First-principles data

zinc-blende MgSe in F-43m by DFT (r2SCAN) (remark: without LO-TO splitting) => highest optical phonon frequency at Γ 274 cm^-1
PbHgTe2 in P-4m2 by MACE-MPA-0 (machine-learned potential) (remark: without LO-TO splitting) => highest optical phonon frequency at Γ 98 cm^-1
L12-ordered PdFe3 by r2SCAN+rVV10 (remark: without LO-TO splitting) => highest optical phonon frequency at Γ 286 cm^-1
Co3Pd in P-6m2 by SevenNet-0 (machine-learned potential) (remark: without LO-TO splitting) => highest optical phonon frequency at Γ 301 cm^-1
Li3Sb in Fm-3m, (111)-plane biaxial strain: +1.2% by DFT-PBE (remark: without LO-TO splitting) => highest optical phonon frequency at Γ 333 cm^-1
B4 MgO, (10-10)-plane biaxial strain: -2% by DFT-PBE (remark: without LO-TO splitting) => highest optical phonon frequency at Γ 532 cm^-1; vs experiment: unstrained MgO (rocksalt, Fm-3m): highest zone-centre phonon 396 cm⁻¹ (single crystal, 300 K, infrared spectroscopic ellipsometry)
zinc blende GaAs by RPBE (remark: without LO-TO splitting) => highest optical phonon frequency at Γ 244 cm^-1; vs experiment: highest zone-centre phonon 269 cm⁻¹ (far-infrared ellipsometry)
rhombohedral KNbO3 in R3m, +1.6% biaxial strain in the (0001) plane by PET-OMAD-S (machine-learned potential) (remark: without LO-TO splitting) => highest optical phonon frequency at Γ 547 cm^-1; vs experiment: unstrained KNbO3 (R3m): highest zone-centre phonon 600 cm⁻¹ (A1(TO) frequency)
Si in Ia-3 by Tersoff (force field) (remark: without LO-TO splitting) => highest optical phonon frequency at Γ 516 cm^-1; vs experiment: Si (Fd-3m): highest zone-centre phonon 520.9 cm⁻¹ (Raman)
Ga4Al2N3Sb3 in Cm by PET-MAD-S 1.6 (machine-learned potential) (remark: without LO-TO splitting) => highest optical phonon frequency at Γ 828 cm^-1
InGa2YN4 in P3m1 by PET-MAD-S 1.6 (machine-learned potential) (remark: without LO-TO splitting) => highest optical phonon frequency at Γ 681 cm^-1
RhPtAl2 in C2/m by PET-OMat-S (machine-learned potential) (remark: without LO-TO splitting) => highest optical phonon frequency at Γ 320 cm^-1
ZnSiO3 in R3m by SevenNet-l3i5+D3(BJ) (machine-learned potential) (remark: without LO-TO splitting) => highest optical phonon frequency at Γ 693 cm^-1
WRuIrCo in Pmmm, ε_[100] = -1.5%, uniaxial by DFT-PBEsol (remark: without LO-TO splitting) => highest optical phonon frequency at Γ 224 cm^-1
SiO2 in P6422, (0001)-plane biaxial strain: +0.8% by non-SCC DFTB (tight binding) (remark: without LO-TO splitting) => highest optical phonon frequency at Γ 1204 cm^-1; vs experiment: unstrained SiO2 (rutile (stishovite), P42/mnm): highest zone-centre phonon 967 cm⁻¹ (Raman scattering)
CaCuOTe in Pmmm by PBE+D4 (remark: without LO-TO splitting) => highest optical phonon frequency at Γ 383 cm^-1
Ga2Al2GeO8 in C2/m by DFT-PBEsol (remark: without LO-TO splitting) => highest optical phonon frequency at Γ 855 cm^-1
Li2PdAu in Fm-3m by PET-MAD-S 1.6 (machine-learned potential) (remark: without LO-TO splitting) => highest optical phonon frequency at Γ 421 cm^-1
BeZn3Te4 in P3m1, applied [1-100]–[0001] shear of +1.8% by DFT-PBEsol (remark: without LO-TO splitting) => highest optical phonon frequency at Γ 461 cm^-1
Ti2BiAlO6 in P4/mmm by MACE-MPA-0 (machine-learned potential) (remark: without LO-TO splitting) => highest optical phonon frequency at Γ 675 cm^-1
LuYAl2O6 in Imm2 by DFT (r2SCAN) (remark: without LO-TO splitting) => highest optical phonon frequency at Γ 776 cm^-1
hexagonal GaP, applied [0001]–[11-20] shear of +5.4% by DFT (r2SCAN) (remark: without LO-TO splitting) => highest optical phonon frequency at Γ 374 cm^-1; vs experiment: unstrained GaP (F-43m): highest zone-centre phonon 366 cm⁻¹ (300 K, infrared reflectivity)
AgAu2In in F-43m by DFT-PBEsol (remark: without LO-TO splitting) => highest optical phonon frequency at Γ 135 cm^-1
InGaSeTe in R3m by PBE+D3(BJ) (remark: without LO-TO splitting) => highest optical phonon frequency at Γ 247 cm^-1